{"formula": "(110) Ta2Ru3 surface", "sg": "I4/mmm", "case": "4.5 Å slab", "xc": "GGA-PBEsol", "work function Φ [eV]": 4.48}
{"formula": "InSbTe4", "sg": "C2/m", "xc": "GGA-PBEsol", "cell length a [angstrom]": 13.33, "b [angstrom]": 4.323, "length of lattice vector c [angstrom]": 7.511, "density [g/cc]": 6.880, "mean NN distance [angstrom]": 3.015, "β angle of the conventional unit cell [degrees]": 123.6}
{"formula": "(0001) Pd3AuBi6Sb2 surface", "sg": "R-3", "case": "7.9 Å slab", "xc": "MS-B86bl", "remark": "doubtful: it includes the strain energy of another functional's geometry", "surface energy σ [J m⁻²]": 0.35}
{"formula": "Cd5HgTe6", "sg": "C2", "xc": "MACE-MPA-0 (machine-learned potential)", "remark": "without LO-TO splitting", "highest phonon wavenumber at q = 0 (without LO–TO splitting) [1/cm]": 137}
{"formula": "AsP", "sg": "P3m1", "case": "2D form, thickness of 4 layers", "xc": "r²SCAN", "remark": "doubtful: the smearing may have much effect on the result", "calculated bandgap energy [eV]": 0.17, "observed": "bulk AsP (alloy, Cmce): band gap = 0.23 eV (FTIR absorption)"}
{"formula": "MgCd2Se3", "sg": "Imm2", "case": "neutral vacant Cd site, supercell of 30 atoms", "xc": "DD-PBE0", "calculated widest DOS gap near the Fermi level E_F [eV]": 1.534, "maximum local spin moment [μB]": 0.311}
{"formula": "ScHfSn", "case": "(100) film, about 8 Å thick ({110} on the underlying tetragonal axes), with Lu for the outermost Sc", "xc": "HSE12", "density of states within about 0.2 eV of the Fermi energy [states/eV per atom]": 0.662}
{"formula": "Y2SeSTe", "sg": "Imm2", "xc": "HSE12", "G_H [GPa]": 23.87, "Young's modulus (Voigt–Reuss–Hill average) [GPa]": 61.05, "ΔH_mix relative to Y2Se2Te (Immm) and Y2S2Te (Immm) [meV atom⁻¹]": 12.47, "Poisson's ratio (Hill)": 0.279, "aggregate compressional wave velocity V_P [km s⁻¹]": 4.186, "transverse elastic wave velocity in the polycrystal [km s⁻¹]": 2.318}
{"formula": "AuAg4", "case": "(10-11) film, about 10 Å thick ({733} on the underlying cubic axes), with Cu for the outermost Ag", "xc": "GGA-PBEsol", "mean NN distance [angstrom]": 2.726, "geometric thickness (center to center of the outermost atoms) [angstrom]": 8.390, "substituent–host nearest-neighbor distance in the film [angstrom]": 2.592}
{"formula": "MgCuSb", "sg": "P63mc", "case": "(10-10) surface, 3.7 Å film", "xc": "r²SCAN", "calculated bandgap energy [eV]": 0.00}
{"formula": "Pb2SSe", "sg": "I4_1/amd", "xc": "HSEsol", "calculated bandgap energy [eV]": 0.70, "observed": "PbS0.5Se0.5 (alloy, Fm-3m): band gap = 0.33 eV (300 K)"}
{"formula": "SrAg3Ga", "sg": "I4mm", "case": "neutral interstitial Ga, supercell of 25 atoms", "xc": "HISS", "density of states within about 0.4 eV of the Fermi energy [states/eV per atom]": 0.335}
{"formula": "K3TcC4N4O2", "sg": "P-1", "case": "neutral vacant K site (6-fold site), supercell of 28 atoms", "xc": "r²SCAN", "average outward displacement of the defect's nearest neighbors [angstrom]": 0.102, "maximum host-atom displacement Δr_max [angstrom]": 0.186}
{"formula": "Ba2Ca2As2O", "sg": "I4/mmm", "case": "Te substituting for As, 1 in 10", "xc": "r2SCAN+D3(BJ)-ATM", "substitution energy [eV]": -0.25}
{"formula": "In9SnBi2", "sg": "P4/mmm", "case": "neutral Sn-on-In antisite (site 3 of 4), 24-atom cell", "xc": "HSE06", "density of states within about 0.4 eV of the Fermi energy [states/eV per atom]": 0.453}
{"formula": "delafossite YCuO2", "sg": "R-3m", "case": "Bi substituting for Cu, 1 in 13", "xc": "HSE06", "cell length a [angstrom]": 3.518, "length of lattice vector c [angstrom]": 17.35, "⟨d_NN⟩ (dopant site, 2-fold coordination) [angstrom]": 2.257, "ΔV_atom/V_atom [%]": 1.122}
{"formula": "ScOF", "sg": "P4_12_12", "case": "S on the O site, site fraction 1/16", "xc": "LDA", "remark": "doubtful: it includes the strain energy of another functional's geometry", "substitution energy [eV]": 4.41}
{"formula": "(100) TaMo10 surface", "sg": "C2/m", "case": "5.6 Å slab", "xc": "EAM (force field)", "surface energy σ [J m⁻²]": 2.57}
{"formula": "In5PAs4", "sg": "Imm2", "xc": "SevenNet-0 (machine-learned potential)", "atomic volume [Å^3/atom]": 28.9}
{"formula": "In3Ga3P4As2", "sg": "Pmm2", "case": "neutral vacant In site (next to 4 P), supercell of 24 atoms", "xc": "HSE06", "remark": "doubtful: the moment doesn't fit the electron count, so bands are partly filled on this k-mesh", "calculated widest DOS gap near the Fermi level E_F [eV]": 0.824, "calculated E_LUMO − E_HOMO [eV]": 0.000, "net spin magnetic moment per cell [μB]": 0.750, "maximum local spin moment [μB]": 0.087}
{"formula": "Fe3Al2Si3", "sg": "P-1", "case": "Zn substituting for Al (15-fold site), 1 in 8", "xc": "r2SCAN+rVV10", "substitution energy [eV]": 0.93}
{"formula": "LiAs", "sg": "P2_1/c", "case": "neutral vacant As site (site 1 of 2), Li-rich limit, 32-atom supercell", "xc": "SG4", "formation energy [eV]": 0.21}
{"formula": "Cs2KRhCl6", "sg": "Fm-3m", "case": "(110) surface, 11.2 Å film", "xc": "r²SCAN", "surface energy σ [J m⁻²]": 0.24}
{"formula": "WCr", "sg": "Imma", "xc": "GGA-PBEsol", "density of states within about 0.2 eV of the Fermi energy [states/eV per atom]": 0.611, "avg. Fermi velocity v_F [10⁵ m/s]": 5.300}